formula & space group & case & measured & theory & remark & result \\
\hline
Ga$_{5}$AlN$_{6}$ & #146 & +1% uniaxial strain along [0001] & - & r²SCAN & - & electron effective mass 0.20 electron masses \\
SnGeSi$_{4}$N$_{8}$ & #6 & +1.2% uniaxial strain along [100] & - & PBE+D3 & - & electron effective mass 0.46 electron masses \\
La$_{3}$InB & #221 & - & - & PBEsol & - & density of states within about 0.2 eV of the Fermi level 1.014 states/eV per atom; shear modulus (Hill average) 26.78 GPa; Young's modulus (Hill average) 68.08 GPa; elastic constant C11 86.89 GPa; elastic constant C12 30.89 GPa; elastic constant C44 26.00 GPa \\
sphalerite ZnTe & - & +0.75% biaxial strain in the (001) plane & unstrained ZnTe (F-43m): volume = 28.22 Å³/atom (diffraction) & bond-order (force field) & - & volume 27.5 Å³ per atom \\
ErTaC$_{2}$ & #166 & - & - & WC & - & computed band gap 0.00 eV \\
VMo2NiSi2 & Pmma & - & - & SevenNet-0 (machine-learned potential) & - & lowest optical phonon at the zone centre (negative if imaginary) 64.58 cm⁻¹ \\
Sc3RuC4 & Immm & -3% biaxial strain in the (001) plane, other dimensions held & - & PBEsol & - & density of states within about 0.2 eV of the Fermi level 0.333 states/eV per atom; mean in-plane stress, positive in tension -16.99 GPa \\
Ti$_{4}$CN$_{3}$ & #221 & +1% uniaxial strain along [110] & - & PET-OMat-S (machine-learned potential) & - & energy relative to the unstrained cell 1.232 meV/atom; uniaxial stress, positive in tension 4.040 GPa \\
FeNiO$_{2}$ & #12 & +1% biaxial strain in the (100) plane & - & revPBE & - & largest spin moment on one atom 3.530 μB; energy relative to the unstrained cell 1.487 meV/atom; mean in-plane stress, positive in tension 1.680 GPa \\
BAlAsSb & R3m & - & - & PBE & - & lowest optical phonon at the zone centre (negative if imaginary) 63.61 cm⁻¹ \\
VMnZn$_{6}$ & #123 & -1.6% biaxial strain in the (001) plane & - & PBEsol & doubtful & volume 12.9 Å³ per atom \\
CoAl & #166 & spins ferromagnetic & - & r²SCAN & - & magnetic moment 0.59 μB per atom \\
ScInB$_{2}$O$_{6}$ & #148 & +1.2% uniaxial strain along [1-100] & - & PBEsol & - & volume 10.3 Å³ per atom \\
Ge$_{6}$SSe$_{2}$Te$_{3}$ & #12 & - & - & PBEsol & - & formation energy -0.17 eV per atom \\
TiMo$_{7}$ & #12 & - & - & PBEsol & - & density of states within about 0.2 eV of the Fermi level 0.494 states/eV per atom \\
Sc3InN4 & Cmmm & - & - & LDA & - & volume 11.2 Å³ per atom \\
Ag$_{6}$GeCrS$_{8}$ & #6 & +1% biaxial strain in the (010) plane & - & PBEsol & - & lattice constant a 6.618 Å; lattice constant b 7.562 Å; lattice constant c 6.788 Å; density 5.027 g/cm³; mean distance to the nearest neighbour 2.280 Å; shortest distance from S to its first shell of neighbours 2.085 Å \\
CsPbCl3 & I4/mcm & - & - & PBEsol & - & formation energy -1.57 eV per atom \\
CrNbS$_{4}$ & #187 & +2.4% biaxial strain in the (0001) plane & - & PBE & doubtful & density of states within about 0.2 eV of the Fermi level 0.612 states/eV per atom \\
Sn2Pb3Si3 & R3m & +2% biaxial strain in the (0001) plane & - & PBE & - & density of states within about 0.2 eV of the Fermi level 0.152 states/eV per atom; energy relative to the unstrained cell 6.774 meV/atom; mean in-plane stress, positive in tension 1.587 GPa \\
β-Sn3N4 & P63/m & - & - & PBE & doubtful: the gap is so narrow that the bands may be inverted & electron effective mass 0.09 electron masses \\
Mg$_{4}$HfSiO$_{8}$ & #12 & -2% uniaxial strain along [010] & - & PBE & - & electron effective mass 0.43 electron masses \\
MoCl6 & Im-3m & - & - & LDA & doubtful: it includes the strain energy of another functional's geometry & formation energy -0.91 eV per atom \\
HfZrTi$_{2}$Si$_{8}$ & #8 & +2.4% biaxial strain in the (001) plane & - & PBE & - & volume 16.0 Å³ per atom \\